DFT results

When AgV2O2F5 (space group I4/mmm) is calculated with a learned potential, on a structure that the potential relaxed and DFT didn't, the MLIP-relaxed volume (no DFT relaxation) is 12.12 Å^3/atom, the energy of formation ΔEf from a machine-learned interatomic potential at the geometry optimized with that potential rather than DFT is -2.511 eV/atom and the ΔE_MLIP vs. competing phases (MLIP-relaxed, not DFT-relaxed) is 10 meV per atom.
When B2H5Cl (space group P21) is calculated with r²SCAN+rVV10, the lattice energy UL is 30.3 kJ mol⁻¹.
We ran DFT-r2SCAN on AgCsF6 (space group R-3) and found that its volume is 17.5 Å^3/atom.
When BaGeB2O6 (space group R-3) is calculated with DFT-PBE, the volume is 12.1 Å^3/atom.
When GdBrF2 (space group R-3m) is calculated with r²SCAN+rVV10, the density is 6.34 g/cm3, the formation energy with respect to competing phases is -16 meV per atom and the cohesive energy is 5.59 eV/atom.
We ran DFT-r2SCAN on Al3Pt2La (space group Cmcm) and found that its net spin moment is 0.00 μ_B/atom.
When NaOH (space group P4/nmm) is calculated with r²SCAN+rVV10, the calculated E_gap is 4.16 eV.
We ran DFT-r2SCAN on Cd2SiS4 (space group I-42m) and found that its volume is 24.8 Å^3/atom.
We ran DFT-r2SCAN on MnGdB2 (space group Pnma) and found that its bulk elastic modulus is 120 GPa.
When PbI2 (space group P21/c) is calculated with DFT-PBE, the volume is 44.5 Å^3/atom. In the lab, PbI2 (R-3m) shows a volume of 41.84 Å³/atom (diffraction).
When Cu3SbSe3 (space group R-3) is calculated with DFT-r2SCAN, the density is 6.08 g/cm3, the formation energy with respect to competing phases is 72 meV per atom and the cohesive energy is 3.26 eV/atom.
We ran r²SCAN+U+rVV10 on MoO3·2H2O (space group P1) and found that its net spin moment is 0.00 μ_B/atom.
We ran DFT-r2SCAN on Fe6N (space group C2/m) and found that its density is 7.48 g/cm3, its formation energy with respect to competing phases is 43 meV per atom, its cohesive energy is 4.71 eV/atom and its DOS at the Fermi level is 0.45 per eV per atom.
When Al2Ni3Y (space group P6/mmm) is calculated with DFT-r2SCAN, the density is 6.02 g/cm3, the formation energy with respect to competing phases is 13 meV per atom, the cohesive energy is 4.81 eV/atom and the DOS at the Fermi level is 0.44 per eV per atom.
We ran DFT-HSE06 on ZrMgK2S4 (space group P2/m) and found that its calculated Eg (direct) is 2.09 eV.
When NiTaSi (space group Pnma) (ISPIN = 1) is calculated with DFT-r2SCAN, the ΔEf is -0.71 eV/atom.